Calculated properties

According to hybrid DFT (HSE06), trigonal Cu2ErLaSi2 in P-3m1, No. 164 has a magnetic moment per atom of 0.51 μ_B/atom. According to TASK, tetragonal PuSe2 in P4/nmm, No. 129 ((001)-plane biaxial strain: +1.5%, cell clamped out of plane) has a theoretical energy band gap of 0.00 eV. At the DFT (PBEsol) level, trigonal Al2AsB2P3 in P3m1, No. 156 shows a density of states within about 0.2 eV of the Fermi energy of 0.085 states/eV per atom, an arithmetic mean of the Voigt and Reuss shear moduli of 53.86 GPa, a VRH-averaged elastic modulus E of 137.3 GPa, a second-order elastic constant C11 of 166.2 GPa, a second-order elastic constant C12 of 61.12 GPa and a second-order elastic constant C13 of 47.13 GPa. At the PBEsol+DMFT level, CoTi2Cu2 in P-3m1 shows a highest long-lived on-site d-electron moment in the paramagnetic (PM) phase of 0.354 μ_B, a largest instantaneous d-electron local moment of 1.658 μ_B and a quasiparticle mass renormalisation of 1.367. At the DFT (PBEsol) level, hexagonal CdPdY in P-62m, No. 189 shows a density of states within about 0.2 eV of the Fermi energy of 0.727 states/eV per atom. According to hybrid DFT (HSE06), tetragonal FeMn4Pd4Pt in P4mm, No. 99 (remark: not the ground state) has a density of states within about 0.2 eV of the Fermi energy of 0.289 states/eV per atom, a spin polarization P close to the Fermi level of -19.14 % and a largest on-site spin moment of 4.481 μ_B. According to MS0, monoclinic AlBGaP3 in Cm, No. 8 has a harmonic mean of the directional hole effective masses of 0.319 mₑ. At the DFT (PBEsol) level, trigonal BaGeO6Os in P-31m, No. 162 shows a formation energy from the elements of -1.66 eV atom⁻¹. At the DFT (r2SCAN) level, cubic F3NaNi in Pm-3m, No. 221 shows a volumetric mass density of 3.820 g/cm^3, a mean nearest-neighbor separation of 2.123 Å, a lattice parameter along the a axis of 3.921 Å and a mean distance d_avg of the 12 nearest atoms from the Na site of 2.773 Å. According to DFT (PBEsol), perovskite-type CMn4 in Pm-3m, No. 221 (+3.6% [001] uniaxial strain, lateral dimensions fixed) (remark: doubtful) has a magnetic moment per atom of 0.01 μ_B/atom. According to DFT (r2SCAN), tetragonal Mo2Rh3 in I4/mmm, No. 139 has a theoretical energy band gap of 0.00 eV. At the DFT (PBEsol) level, trigonal Ge2PbSe2Te in P3m1, No. 156 shows a theoretical energy band gap of 0.24 eV. According to PET-OMat-S (machine-learned potential), tetragonal Hg3NiTi8 in P4/mmm, No. 123 has an average volume per atom of 17.5 Å3/atom. According to DFT (PBEsol), rhombohedral HfN2Ti in R-3m, No. 166 has a density of states within about 0.2 eV of the Fermi energy of 0.386 states/eV per atom and a ⟨v_F⟩ of 6.618 10⁵ m/s. At the SCAN+rVV10 level, RuO2 in Pa-3 shows an average volume per atom of 9.4 Å3/atom. Experimentally, RuO2 (P42/mnm) has a volume of 10.45 Å³/atom (diffraction). At the hybrid DFT (HSE06) level, Cd2Be3O5 in I-4m2 shows an average volume per atom of 9.9 Å3/atom.